Computed values

Crystal	Symmetry	Case	Functional	Remark	Result	experiment
Li2FeO3	Cmc21	(100)-plane biaxial strain: +2%	PBEsol	doubtful	directional harmonic mean hole mass ⟨1/mh*⟩⁻¹ 3.751 mₑ	-
MgZnSe2	R3m	under uniaxial strain of +3% in the [0001] direction	HSE06@PBE	-	calculated band gap Eg 2.5 eV	-
BiRuAl2O6	R3	under 5 GPa pressure	PBEsol	-	magnetic moment per atom 0.1 μB/atom	-
Cs4Au6S5	P31m	under uniaxial strain of -0.5% in the [11-20] direction	HSE06@PBE	-	calculated minimum vertical band gap 3.159 eV	-
Cd2ZnS3	I-4m2	-	SevenNet-l3i5 (machine-learned potential)	-	bulk modulus B 59 GPa	-
Sr2ScTaO6	P4/mmm	-	PBE	-	atomic volume 14 A^3/atom	-
Ga3AlO6	Cm	under uniaxial strain of -1.2% in the [010] direction	PBE	-	first-shell Al bond distance (max.) 1.824 Å; average lateral strain 0.333 %	-
MgSc2C2	P-6m2	+1% biaxial strain in the (0001) plane	MACE-MPA-0 (machine-learned potential)	without LO-TO splitting	maximum zone-center phonon frequency (no LO-TO splitting) 536 cm-1	-
CaPbTi2O6	P4mm	-	PBE	-	electron effective mass 0.92 mₑ	-
Ba2Hf2N3F3	P-4m2	-	PBEsol	-	electron effective mass 0.49 mₑ	-
CsCl-type rubidium bromide	-	-	r2SCAN	-	calculated band gap Eg 4.8 eV	RbBr (rocksalt, Fm-3m): band gap = 7.4 eV
Rb2PdAgF6	I4/mmm	-	r2SCAN	-	atomic volume 16 A^3/atom	-
RbCoAsO4	Pna21	-	PBE+U	-	magnetic moment per atom 0.4 μB/atom	-
InGaAlN3	Cm	-	SevenNet-0 (machine-learned potential)	-	E_form -0.6 eV per atom	-
InGa3Se3S	P3m1	-	r2SCAN+rVV10	-	E_form -0.7 eV per atom	-
Pd2MnNiO4	C2/m	-	r2SCAN	-	DOS near EF (about ±0.2 eV) 0.280 states/eV per atom; spin polarization around the Fermi energy 43.61 %; largest local magnetic moment (spin contribution) 2.765 μB	-
cubic perovskite CsHgF3	Pm-3m	+2.4% biaxial strain in the (001) plane	PBEsol	-	ε(0) 19	-
Ba2Cu2VO5	Cmmm	-	PBE+U	-	E_form -2.0 eV per atom	-
C	Fd-3m	+3% biaxial strain in the (001) plane, other dimensions held	PBEsol	-	ε(0) 6	unstrained C (diamond, Fd-3m): static permittivity = 5.7 (CVD)
Mn3Co2Ni	P4/mmm	-	SevenNet-l3i5 (machine-learned potential)	-	bulk modulus B 79 GPa	-
HfZrNbN3	P-3m1	-	PBE	-	DOS near EF (about ±0.4 eV) 0.338 states/eV per atom	-
6H-silicon carbide	-	starting from P63mc structure 2	WC	-	calculated band gap Eg 1.9 eV	band gap = 3.0 eV (6H, UV-Vis-NIR transmission)
LiMgPtSn	F-43m	-	MACE-MPA-0 (machine-learned potential)	-	longitudinal wave velocity of the polycrystalline aggregate 3.923 km/s; aggregate shear-wave velocity VS 2.018 km/s; θD from elastic constants 261.2 K	-
Ni2Cu3Al5	P4/mmm	+1.5% shear strain between [001] and [100]	LDA	-	DOS near EF (about ±0.2 eV) 0.211 states/eV per atom; total energy per atom referenced to zero strain 1.007 meV/atom; shear stress component 1.814 GPa	-
zirconium disulfide	P-3m1	(0001)-plane biaxial strain: -1%	TASK	-	electron effective mass 0.59 mₑ	-
ZrMnAuIn	P4mm	(110)-plane biaxial strain: +2%	PBE	-	DOS near EF (about ±0.2 eV) 0.789 states/eV per atom; mean magnitude of the group velocity on the Fermi surface 3.352 10⁵ m/s; spin polarization around the Fermi energy -47.91 %; largest local magnetic moment (spin contribution) 3.267 μB; average in-plane stress (tensile positive) 2.996 GPa	-
DyMn12B6	R-3m	-	PBE	-	E_form -0.3 eV per atom	-
Mn2AgAl	P4/mmm	spins antiparallel between neighbouring (001) planes	LDA	-	DOS near EF (about ±0.4 eV) 0.810 states/eV per atom; largest local magnetic moment (spin contribution) 2.505 μB; energy referenced to the solution from a ferromagnetic initial guess -4.15 meV per Mn atom	-
germanium selenide	Ibam	-	LDA	doubtful: it includes the strain energy of another functional's geometry	energy relative to the rock-salt phase 123.5 meV/atom	-
YScIn2O6	R3	-	LDA	-	electron effective mass 0.33 mₑ	-
SmLaCrGa6	F-43m	-	LDA	-	DOS near EF (about ±0.2 eV) 1.527 states/eV per atom; spin polarization around the Fermi energy 74.34 %; largest local magnetic moment (spin contribution) 5.852 μB	-
Zr4NbN5	R-3m	-	r2SCAN	-	DOS near EF (about ±0.2 eV) 0.357 states/eV per atom	-